Ca2AgAuP2 (C2/m)
functional: PET-MAD-S 1.6 (machine-learned potential)
GH: 37.68 GPa
aggregate Young's modulus Y (VRH): 95.40 GPa
ω_max(Γ) of the simulation cell: 310.3 cm⁻¹
ΔH_mix relative to CaAuP (P63/mmc) and CaAgP (P63/mmc): 4.069 meV atom⁻¹
Poisson's ratio from the Hill-averaged bulk and shear moduli: 0.266
longitudinal wave velocity of the polycrystalline aggregate: 4.462 km s⁻¹

ZrOTe (P4/nmm)
functional: PET-OMAD-S (machine-learned potential)
K0: 51 GPa

yttrium lead carbide (Y3PbC) (#221)
functional: DFT-PBEsol
a-axis lattice constant: 4.856 Å
ρ: 7.045 g/cm3
mean NN distance: 2.629 Å

Cs-K-In-Pb compound CsKIn2Pb2 (#99), +3.38% shear deformation between [100] and [001]
functional: MACE-MPA-0 (machine-learned potential)
energy relative to the unstrained structure: 0.876 meV atom⁻¹
τ_shear: 0.211 GPa

orthorhombic SrCuO2, pressure: 7.5 GPa
functional: PBEsol+DMFT
computed band-gap energy: 1.46 eV
measured: SrCuO2 (Cmcm): optical gap 1.42 eV (roughly, for light polarised along the Cu–O chains, at 300 K, by optical absorption and photoreflectance, on a single crystal)

magnesium cadmium zinc oxide (Mg2CdZnO4) (#8), biaxial ε∥ = +0.5%, (001) plane
functional: DFT-r2SCAN
longest Cd bond length in the first coordination shell: 2.182 Å
εzz (z normal to the (001) plane): -0.547 %

calcium tungstate (#88), pressure: 6 GPa
functional: DFT-HSE06
computed band-gap energy: 5.79 eV

LiLa2TaS4O2 (#1)
functional: DFT-r2SCAN
remark: without LO-TO splitting
highest optical phonon frequency at Γ: 665 cm⁻¹

CuAsSe (#164)
functional: DFT-r2SCAN
lowest zone-center optical phonon frequency (negative if imaginary): 50.61 cm⁻¹

Ni7Au (Fm-3m)
functional: PBEsol+SOC
magnetic moment per atom: 0.49 μB/atom

hafnium zirconium gallium nitride (Hf5ZrGa2N2) (#38)
functional: DFT-PBEsol
N(E) within ~0.2 eV of EF: 0.499 states/eV per atom
GH: 102.5 GPa
aggregate Young's modulus Y (VRH): 255.4 GPa
Poisson's ratio from the Hill-averaged bulk and shear moduli: 0.246
longitudinal wave velocity of the polycrystalline aggregate: 5.068 km s⁻¹
transverse elastic wave velocity in the polycrystal: 2.942 km s⁻¹

potassium silver magnesium sulfide (KAgMgS2) (#13)
functional: AM05
CBM effective mass: 0.46 m0

Rb3TeF (#221)
functional: DFT-HSE06
computed band-gap energy: 2.97 eV

L12 CrPd3, +6.75% shear deformation between [110] and [001]
functional: BLYP
remark: not the ground state
N(E) within ~0.2 eV of EF: 1.560 states/eV per atom
mean magnitude of the group velocity on the Fermi surface: 2.392 10⁵ m/s
near-EF spin polarization: 50.26 %
max. atomic spin moment ms: 3.121 μ_B
energy relative to the unstrained structure: 14.37 meV atom⁻¹
τ_shear: 4.301 GPa

Sr2InO4 (I4/mmm)
functional: WC
remark: without LO-TO splitting
highest optical phonon frequency at Γ: 686 cm⁻¹

SrGaB2O6 (#148), +1% biaxial (0001) strain at constant perpendicular cell length
functional: PET-OMat-S (machine-learned potential)
lowest zone-center optical phonon frequency (negative if imaginary): 105.2 cm⁻¹

B5Bi2As2Sb (R3m), +1% biaxial strain in the (0001) plane
functional: DFT-PBEsol
lowest zone-center optical phonon frequency (negative if imaginary): 49.75 cm⁻¹

sodium mercury sulfide (Na2HgS2) (#139)
functional: DFT-PBEsol
remark: without LO-TO splitting
highest optical phonon frequency at Γ: 372 cm⁻¹

Nb-Mo-Pt-Al compound Nb3Mo3PtAl (#25)
functional: DFT-HSE06
N(E) within ~0.2 eV of EF: 0.770 states/eV per atom

GaAlB3N5 (R3m), +1.5% biaxial strain in the (0001) plane, other dimensions held
functional: DFT-r2SCAN
mean NN distance: 1.630 Å
shortest Al–neighbor distance in the first coordination shell: 1.802 Å
longest Al bond length in the first coordination shell: 1.881 Å

MoIrGeSi (#65)
functional: PBEsol+DMFT
maximum long-time d-shell magnetic moment in the paramagnetic phase: 0.119 μ_B
largest equal-time local magnetic moment of any d shell: 1.720 μ_B
m*/m_band: 1.075

epsilon-Ag3Sn, uniaxially strained by +0.75% along [010]
functional: HISS
computed band-gap energy: 0.00 eV
measured: unstrained Ag3Sn (Pmmn): band gap 0 eV (a metal, no gap)

WNbCSi (#25)
functional: DFT-r2SCAN
ρ: 9.665 g/cm3
mean NN distance: 2.311 Å
a-axis lattice constant: 2.854 Å
b lattice parameter: 2.892 Å
c lattice constant: 6.596 Å
average distance from the Nb site to its 2 nearest neighbors: 2.256 Å

lanthanum zirconate (#12)
functional: AM05
formation enthalpy: -3.45 eV/atom
measured: La2Zr2O7 (Fd-3m): formation enthalpy -4102 kJ/mol (powder, 298 K, high-temperature oxide melt drop solution calorimetry)